| Formula | Space group | System | Theory | Remark | Result | lab value |
|---|---|---|---|---|---|---|
| Cr3C2 | P4/mbm | under biaxial strain of +0.5% in the (110) plane | PBEsol | - | D(E) averaged from about 0.2 eV below to about 0.2 eV above EF 0.933 states/eV per atom; strain energy Es 0.668 meV atom⁻¹; average in-plane stress (σxx + σyy)/2 (tensile > 0) 2.725 GPa | - |
| Y5NiSe4 | I4/m | under biaxial strain of +2.4% in the (001) plane | LDA | - | D(E) averaged from about 0.2 eV below to about 0.2 eV above EF 0.775 states/eV per atom | - |
| Sr3BiO6 | R-3 | +1% uniaxial strain along [0001] | OFR2 | doubtful: the average over energy may be far from the value at the Fermi level itself, and can even change the other way | D(E) averaged from about 0.2 eV below to about 0.2 eV above EF 1.195 states/eV per atom | - |
| Au4Si | I-42m | - | PBEsol | - | D(E) averaged from about 0.2 eV below to about 0.2 eV above EF 0.123 states/eV per atom | - |
| L12-ordered Fe3Pt | - | - | WC | - | D(E) averaged from about 0.2 eV below to about 0.2 eV above EF 1.157 states/eV per atom; average band velocity magnitude at EF 2.902 10⁵ m/s; spin polarisation near the Fermi level -39.54 %; largest local magnetic moment (spin contribution) 2.631 Bohr magnetons | ordered moment 2.7 μB (for Fe) |
| KCaTa2O6 | Cmmm | - | HSE06 | - | D(E) averaged from about 0.2 eV below to about 0.2 eV above EF 0.134 states/eV per atom | - |
| Fe5Pt4Ni | Pmmm | under biaxial strain of +3.6% in the (001) plane | v2-sregTM | - | D(E) averaged from about 0.2 eV below to about 0.2 eV above EF 0.664 states/eV per atom; spin polarisation near the Fermi level -43.93 %; largest local magnetic moment (spin contribution) 3.006 Bohr magnetons | - |
| Cd4SnSe2Te3 | R3m | - | LDA | - | D(E) averaged from about 0.2 eV below to about 0.2 eV above EF 0.155 states/eV per atom | - |
| rock-salt HfN | - | - | PBEsol | - | D(E) averaged from about 0.2 eV below to about 0.2 eV above EF 0.297 states/eV per atom; average band velocity magnitude at EF 11.08 10⁵ m/s; polycrystalline shear modulus in the Voigt-Reuss-Hill approximation 172.6 GPa; Hill-averaged Young's modulus 433.0 GPa; C11 656.1 GPa; C12 112.3 GPa | shear modulus 202 GPa (cubic), Young's modulus 530 GPa (fcc), C11 679 GPa (rock salt), C12 119 GPa (295 K, neutron scattering) |
| CdY2Cu2 | P4/mbm | in the unit cell of MgY2Cu2 | HSE06 | - | D(E) averaged from about 0.2 eV below to about 0.2 eV above EF 0.789 states/eV per atom | - |
| Co2NiPt2 | R3m | - | LDA | - | D(E) averaged from about 0.2 eV below to about 0.2 eV above EF 1.935 states/eV per atom; spin polarisation near the Fermi level -75.06 %; largest local magnetic moment (spin contribution) 1.865 Bohr magnetons | - |
| HfZr3Si2Ge2 | Pm | in the unit cell of HfTi3Si2Ge2 | rev-vdW-DF2 | - | D(E) averaged from about 0.2 eV below to about 0.2 eV above EF 0.218 states/eV per atom | - |
| Zr4P | Pm-3m | - | PBEsol | - | D(E) averaged from about 0.2 eV below to about 0.2 eV above EF 1.111 states/eV per atom; polycrystalline shear modulus in the Voigt-Reuss-Hill approximation 53.27 GPa; Hill-averaged Young's modulus 138.1 GPa; C11 248.6 GPa; C12 45.25 GPa; C44 33.49 GPa | - |
| NiRu6Al | P4/mmm | on the lattice of NiCu6Al | PBEsol | - | D(E) averaged from about 0.2 eV below to about 0.2 eV above EF 1.079 states/eV per atom; polycrystalline shear modulus in the Voigt-Reuss-Hill approximation 167.2 GPa; Hill-averaged Young's modulus 452.3 GPa; C11 645.5 GPa; C12 396.2 GPa; C13 477.4 GPa | - |
| CoNiFeCu | Pmm2 | +3% biaxial strain in the (001) plane | r²SCAN | - | D(E) averaged from about 0.2 eV below to about 0.2 eV above EF 0.736 states/eV per atom; spin polarisation near the Fermi level -61.07 %; largest local magnetic moment (spin contribution) 2.952 Bohr magnetons | - |
| δ-Al3Ni2 | P-3m1 | - | r2SCAN-L | - | D(E) averaged from about 0.2 eV below to about 0.2 eV above EF 0.252 states/eV per atom | - |
| ordered Sc3Hf0.5Zr0.5 | Pmm2 | - | rSCAN | - | D(E) averaged from about 0.2 eV below to about 0.2 eV above EF 1.622 states/eV per atom | - |
| Ti2CoNiSi4 | Pm | - | HSE06 | - | D(E) averaged from about 0.2 eV below to about 0.2 eV above EF 0.281 states/eV per atom | - |
| Na5CuN2 | I4/mmm | - | vdW-DF-C09 | - | D(E) averaged from about 0.2 eV below to about 0.2 eV above EF 0.411 states/eV per atom | - |
| Pb2RuTaO6 | P4/mmm | under biaxial strain of +2% in the (110) plane | PBEsol | - | D(E) averaged from about 0.2 eV below to about 0.2 eV above EF 0.292 states/eV per atom; spin polarisation near the Fermi level -41.66 %; largest local magnetic moment (spin contribution) 0.569 Bohr magnetons; strain energy Es 8.102 meV atom⁻¹; average in-plane stress (σxx + σyy)/2 (tensile > 0) 5.251 GPa | - |
| TiFePtNi | P4mm | - | WC | - | D(E) averaged from about 0.2 eV below to about 0.2 eV above EF 0.852 states/eV per atom; average band velocity magnitude at EF 2.885 10⁵ m/s; spin polarisation near the Fermi level -65.43 %; largest local magnetic moment (spin contribution) 2.739 Bohr magnetons | - |
| LuZrBi | P4/nmm | - | optB86b-vdW+U+SOC | - | D(E) averaged from about 0.2 eV below to about 0.2 eV above EF 0.830 states/eV per atom | - |
| ErAl2 | Fd-3m | - | PBEsol | - | D(E) averaged from about 0.2 eV below to about 0.2 eV above EF 2.434 states/eV per atom; spin polarisation near the Fermi level -75.67 %; largest local magnetic moment (spin contribution) 2.482 Bohr magnetons | ordered moment 8.8 μB (for Er, neutron diffraction) |
| La4Sc2O | I4/mmm | - | mBEEF | - | D(E) averaged from about 0.2 eV below to about 0.2 eV above EF 1.357 states/eV per atom | - |
| SrVCoP2 | I-4m2 | - | MS-B86bl | - | D(E) averaged from about 0.2 eV below to about 0.2 eV above EF 0.660 states/eV per atom; spin polarisation near the Fermi level -13.30 %; largest local magnetic moment (spin contribution) 1.222 Bohr magnetons | - |
| Sr2Cu3O5 | Cmmm | uniaxial [100] strain of +1.6% | vdW-DF2 | - | D(E) averaged from about 0.2 eV below to about 0.2 eV above EF 0.320 states/eV per atom | - |
| FePtPd3Ir3 | Pmm2 | - | GAM | - | D(E) averaged from about 0.2 eV below to about 0.2 eV above EF 1.157 states/eV per atom; spin polarisation near the Fermi level -1.06 %; largest local magnetic moment (spin contribution) 3.280 Bohr magnetons | - |
| HfRhCoGa | F-43m | - | rMS-RPBEl | - | D(E) averaged from about 0.2 eV below to about 0.2 eV above EF 0.291 states/eV per atom; average band velocity magnitude at EF 4.728 10⁵ m/s; spin polarisation near the Fermi level 93.70 %; largest local magnetic moment (spin contribution) 1.117 Bohr magnetons | - |
| NbMoCr3C2 | Cm | uniaxial [001] strain of +2% | vdW-DF-cx | doubtful: the average over energy may be far from the value at the Fermi level itself, and can even change the other way | D(E) averaged from about 0.2 eV below to about 0.2 eV above EF 0.662 states/eV per atom | - |
| MoCo4Al5 | P4/mmm | - | r2SCAN+SOC | - | D(E) averaged from about 0.2 eV below to about 0.2 eV above EF 0.555 states/eV per atom | - |
| Ir2PbB2 | I4/mmm | in the unit cell of Ir2GaB2 | SCAN | - | D(E) averaged from about 0.2 eV below to about 0.2 eV above EF 0.347 states/eV per atom | - |
| W5Sn | Cmmm | - | PBEsol | - | D(E) averaged from about 0.2 eV below to about 0.2 eV above EF 0.753 states/eV per atom | - |